First-principles data

Task: estimate the MACE-MPA-0 (machine-learned potential) result for Sc6RuCo (space group I4/mmm).
Answer: volume 20.6 Å3/atom

Q: What does HSE06 give for Li2CuO2 (space group C2/m)?
A: The calculated energy gap between occupied and unoccupied states is 2.937 eV and the maximum spin magnetic moment on a single atom is 0.705 μB.
Measurements on Li2CuO2 (orthorhombic Immm) find an ordered moment of 0.963 μB (single crystal, for Cu, 2 K, single-crystal neutron diffraction).

Q: What does HSE06 give for the Ni_Ga^{×} defect in Sc2NiGa (space group P4/mmm) (supercell size: 32 atoms, reference: pure elements) (remark: doubtful: it includes the strain energy of another functional's geometry)?
A: The defect formation enthalpy ΔHf is 0.47 eV.

Task: estimate the rev-vdW-DF2 result for the (10-11) face of RhPd4 (space group R-3m) (d_slab = 9.4 Å).
Answer: E_vac − EF 5.07 eV